{"formula": "PtSTe", "sg": "P-6m2", "xc": "LDA", "density of states within about 0.2 eV of the Fermi level [states/eV per atom]": 0.569}
{"formula": "TiRh", "sg": "P4/mmm", "case": "-3% biaxial strain in the (110) plane, other dimensions held", "xc": "PBEsol", "density of states within about 0.2 eV of the Fermi level [states/eV per atom]": 1.193, "mean Fermi velocity [10⁵ m/s]": 3.708}
{"formula": "MoS2Se2Ti", "sg": "P3m1", "case": "+4.5% isotropic strain within the (0001) plane", "xc": "r2SCAN+rVV10", "remark": "doubtful", "density of states within about 0.2 eV of the Fermi level [states/eV per atom]": 0.223}
{"formula": "FePtMn2", "sg": "F-43m", "xc": "PBE", "density of states within about 0.2 eV of the Fermi level [states/eV per atom]": 1.121, "mean Fermi velocity [10⁵ m/s]": 1.962, "spin polarisation near the Fermi level [%]": 32.38, "largest spin moment on one atom [μB]": 2.929}
{"formula": "CGe3Si2", "sg": "P3m1", "case": "-1.5% isotropic strain within the (0001) plane", "xc": "PBE", "density of states within about 0.2 eV of the Fermi level [states/eV per atom]": 0.099}
{"formula": "Ba2CoMoO6", "sg": "Fm-3m", "experiment": "ordered moment 2 μB (for Co, 4 K, neutron diffraction)", "xc": "r2SCAN+rVV10", "density of states within about 0.2 eV of the Fermi level [states/eV per atom]": 0.476, "spin polarisation near the Fermi level [%]": -100, "largest spin moment on one atom [μB]": 2.714}
{"formula": "Co4HfSi4Zr", "sg": "C2/m", "xc": "LDA", "density of states within about 0.2 eV of the Fermi level [states/eV per atom]": 0.551}
{"formula": "InKPd", "sg": "F-43m", "case": "at a pressure of 1.5 GPa", "xc": "PBE+rVV10L", "density of states within about 0.2 eV of the Fermi level [states/eV per atom]": 0.522}
{"formula": "AlInNSb", "sg": "Cm", "xc": "PBE", "density of states within about 0.2 eV of the Fermi level [states/eV per atom]": 0.301, "mean Fermi velocity [10⁵ m/s]": 5.068}
{"formula": "GeNi2Pt2Si3", "sg": "P4mm", "case": "-1% isotropic strain within the (001) plane", "xc": "r2SCAN", "density of states within about 0.2 eV of the Fermi level [states/eV per atom]": 0.267}
{"formula": "LiPd3", "sg": "Pm-3m", "case": "lattice fixed to that of Pd3Sn", "xc": "PBE", "density of states within about 0.2 eV of the Fermi level [states/eV per atom]": 1.165, "mean Fermi velocity [10⁵ m/s]": 2.748, "shear modulus (Hill average) [GPa]": 24.20, "Young's modulus (Hill average) [GPa]": 63.98, "elastic constant C11 [GPa]": 77.77, "elastic constant C12 [GPa]": 50.95}
{"formula": "Mn3Si (trimanganese silicide)", "sg": "Pm-3m", "experiment": "Mn3Si (D0_3, Fm-3m): ordered moment 0.19 μB (for Mn, 4.2 K, B/D sites)", "xc": "LDA", "density of states within about 0.2 eV of the Fermi level [states/eV per atom]": 1.154, "mean Fermi velocity [10⁵ m/s]": 2.147, "spin polarisation near the Fermi level [%]": 53.08, "largest spin moment on one atom [μB]": 1.453}
{"formula": "GaGe2SbTe5", "sg": "P3m1", "case": "+0.8% isotropic strain within the (0001) plane", "xc": "r2SCAN", "density of states within about 0.2 eV of the Fermi level [states/eV per atom]": 0.219}
{"formula": "C2Cd2Co3Fe3", "sg": "P4mm", "xc": "PBEsol", "density of states within about 0.2 eV of the Fermi level [states/eV per atom]": 0.848, "spin polarisation near the Fermi level [%]": -61.55, "largest spin moment on one atom [μB]": 1.567}
{"formula": "HfRuMoN3", "sg": "I4mm", "xc": "revPBE", "density of states within about 0.2 eV of the Fermi level [states/eV per atom]": 0.755}
{"formula": "bcc hafnium metal", "case": "at a pressure of 2 GPa", "xc": "r2SCAN", "density of states within about 0.2 eV of the Fermi level [states/eV per atom]": 1.809, "mean Fermi velocity [10⁵ m/s]": 4.040, "elastic constant C11 [GPa]": 71.57, "elastic constant C12 [GPa]": 129.1, "elastic constant C44 [GPa]": 57.96}